Calculated properties

HSE06 run on MnAu5 in Cmmm finished: volume = 17 Å³ per atom
PET-OMat-S (machine-learned potential) run on Pt-Cu-Al compound PtCuAl in Imma, no. 74 finished: volume = 14 Å³ per atom
GGA-PBEsol run on sodium scandium telluride (NaScTe2) in R-3m, no. 166 finished: formation energy per atom = -1.2 eV per atom
BLYP run on zirconium copper germanide (ZrCuGe) in P4/nmm, no. 129 finished: volume = 17 Å³ per atom
r2SCAN+rVV10 run on C10H14O4Pt in P-1, no. 2, -1% (001) biaxial strain finished: maximum first-shell Pt–neighbour separation r_max = 1.985 Å, lattice strain Δd/d_0 of the (001) planes = 0.632 %
vdW-DF run on indium gallium scandium nitride (In4GaScN6) in Pmm2, no. 25 finished: effective mass of electrons = 0.14 m_e
PET-OMat-S (machine-learned potential) run on LiO in Cmce finished: volume = 9 Å³ per atom; vs experimental value: LiO (P63/mmc): volume 8.37 Å³/atom (diffraction)
MS-PBEl run on Mn4Co2GaSi in P-4m2, +2.4% biaxial strain in the (001) plane (remark: doubtful) finished: net magnetic moment μ = 0.6 μ_B/atom
MACE-MPA-0 (machine-learned potential) run on Ta3Ru4Cu in Pmmm, -1% uniaxial strain along [001] finished: strain energy per atom = 1.182 meV atom⁻¹, axial stress under uniaxial loading (tensile positive) = -2.493 GPa
r2SCAN+rVV10 run on Al4N2PSb in Cm, no. 8 finished: average distance from the Al site to its first coordination shell = 1.970 Å
GGA-PBEsol run on Ta-Nb-Ni compound Ta2Nb2Ni5 in Immm, no. 71 (remark: without LO-TO splitting) finished: highest-frequency Γ mode without LO–TO splitting = 243 cm^-1
PET-OMat-S (machine-learned potential) run on Ge2N2O in Cmc21, -2% uniaxial strain along [010] finished: volume = 14 Å³ per atom; vs experimental value: unstrained Ge2N2O (Cmc21): volume 13.68 Å³/atom (diffraction)